DFT results

Calculations on BeMgCdSSe2 (Pmn21) (2 + 2 superlattice) with DFT (r2SCAN) yield an electron effective mass m* of 0.22 mₑ.
Experimentally, ZrHfB4 (alloy, P6/mmm) has a Young's modulus of 528.2 GPa (98% dense, micro-indentation). With DFT-PBEsol, we obtain for ZrHfB4 (P6/mmm) (1/1 SL) a DOS near EF (about ±0.4 eV) of 0.100 states/eV per atom, a Hill-averaged shear modulus GH of 249.6 GPa, a Young's modulus E in the Hill approximation of 565.1 GPa, an elastic tensor component C11 of 605.1 GPa, an elastic tensor component C12 of 61.66 GPa and an elastic tensor component C13 of 128.3 GPa.
With WC, we obtain for TiZrSi2 (Pmmm) a V/N of 16.0 Å^3/atom.
With DFT (r2SCAN), we obtain for Mo2Re2TaTi (Imm2) (1/1 SL) a V/N of 16.5 Å^3/atom.
Calculations on CdZnC2N4 (P-3m1) (3/3 SL) with BEEF-vdW yield a strong optical absorption onset E_onset at 10 μm⁻¹ of 3.755 eV, an optical reflectivity at a wavelength of 589 nm of 15.80 %, a refractive index at a wavelength of 589 nm of 2.319, a k (589 nm) of 0.000, a refractive index at a wavelength of 193 nm of 2.130 and a k (193 nm) of 1.114.
Calculations on GaIn3PtPd (Pma2) (2/2 SL) with PET-MAD-S 1.6 (machine-learned potential) yield a V/N of 20.9 Å^3/atom.
Calculations on LuGe (Cmcm) with r2SCAN+SOC yield a V/N of 20.9 Å^3/atom.
Calculations on a freestanding sheet of GaNi3Te2 (two monolayers stacked with a 180° twist, tellurium above nickel) with DFT (LDA) yield a work function φ of 4.50 eV.
With HSE06+D3, we obtain for a freestanding sheet of ZnPbSeTe (two monolayers stacked with a 180° twist, selenium above zinc) (remark: doubtful) an electron affinity (EA) of 4.24 eV.
With GLLB-SC, we obtain for PNBr2 (Cmc21) a harmonic mean of the directional hole effective masses of 2.275 mₑ.
When PtCo (P4/mmm) is measured, the ordered moment is 1.7 μB (for Co, on a powder). Calculations on fct PtCo with DFT (LDA) yield a DOS near EF (about ±0.4 eV) of 1.290 states/eV per atom, a spin polarization near the Fermi level of -42.79 % and a largest atomic spin magnetic moment of 1.750 μB.
Calculations on A15 Mo3Sn (Pm-3n) with HSEsol yield a computed band-gap energy of 0.00 eV.
Calculations on KRbTiCl5 (Pmm2) (2 + 2 superlattice) with DFT (r2SCAN) yield a formation energy from the elements of -2.09 eV/atom.
Calculations on delafossite CuScO2 (R-3m) with DFT (r2SCAN) yield a strong optical absorption onset E_onset at 10 μm⁻¹ of 2.688 eV, an optical reflectivity at a wavelength of 589 nm of 19.69 %, a refractive index at a wavelength of 589 nm of 2.595, a k (589 nm) of 0.000, a refractive index at a wavelength of 193 nm of 2.438 and a k (193 nm) of 1.036.
Calculations on Rh2Ir2ZrY3 (P4/mmm) (4/4 SL) with DFT (r2SCAN) (remark: doubtful: differences from other cells or methods may come from unequal k-meshes, smearings or other settings) yield a DOS near EF (about ±0.4 eV) of 0.430 states/eV per atom.
With hybrid DFT (HSE06), we obtain for BSiGeAs (I212121) (1 + 1 superlattice) a V/N of 16.9 Å^3/atom.